Calculated properties

2H-VSe2 (P63/mmc), sheet, 3 layers by r²SCAN+D3(BJ)-ATM => total magnetic moment per atom 0.3 μ_B/atom
zircon scandium vanadate (1 1 0) surface, 12.0 Å thick by HISS => calculated lowest direct bandgap 4.793 eV; vs observed: bulk ScVO4 (I41/amd): optical gap = 3.49 eV (77 K, lowest band of the luminescence excitation spectrum)
InSiS3 (P-31m), isolated sheet, number of layers: 2 by rev-vdW-DF2 => ionisation energy 6.5 eV
L10 VIr (P4/mmm), Sn substituting for Ir, 1 in 16 by HSE06 => substitution energy 0.3 eV
Pd2CaSb (Pnma) by r2SCAN => cell parameter a 7.652 angstrom, unit-cell edge length b 7.195 angstrom, unit cell dimension c 6.120 angstrom, ρ 7.386 g/cm³, average nearest-neighbour interatomic distance 2.749 angstrom, shortest interatomic distance 2.632 angstrom
Ta2VO6 (P42/mnm), (100) surface, 9.5 Å film by sX-LDA (remark: not the ground state) => electron affinity χ 5.4 eV
thenardite-type cadmium orthosilicate (0 0 1) surface, 11.8 Å thick by r²SCAN+D3(BJ)-ATM => calculated lowest direct bandgap 1.866 eV
Y2AuZn3Ga4 (C222), Cd substituting for Ga (site 1 of 3), 1 in 12 by r2SCAN => near-Fermi-level density of states (DOS, window half-width ≈ 0.4 eV) 0.306 states/eV per atom
Al3Ga5N4P4 (Pm), neutral P vacancy (site 4 of 4), 32-atom cell, μ_i = μ_i(pure element) by r²SCAN+rVV10 => formation energy 2.0 eV
AlRh2Ti (I4/mmm) by r2SCAN => near-Fermi-level density of states (DOS, window half-width ≈ 0.4 eV) 0.373 states/eV per atom
Zn2Ag2Sr (1 0 0) surface (P4/nmm), 6.7 Å thick by optB88-vdW => work function 3.7 eV
Pd2Pt2MoCr (Pmm2) by r2SCAN => calculated E_g 0.0 eV
PdCoNiAuIn6 (Pm) by PET-OMat-S (machine-learned potential) => Debye temperature derived from elastic moduli 234.7 K
FeNb2 (I4/mcm) by PBEsol => single-crystal elastic constant C33 308.2 GPa, single-crystal elastic constant C44 54.12 GPa, isotropic Poisson ratio (VRH) 0.377, longitudinal wave velocity of the polycrystalline aggregate 5.721 km/s, polycrystalline transverse sound velocity 2.539 km/s, Debye temperature derived from elastic moduli 344.4 K
TaTlF6 (R-3), Zn incorporated on the Tl sublattice, 1 out of 4 by AM05 => total magnetization of the cell 1 μB, largest local magnetic moment (spin contribution) 0.742 μB
IrTiGe (0 1 0) surface (Pnma), 3.9 Å thick by r2SCAN => work function 4.5 eV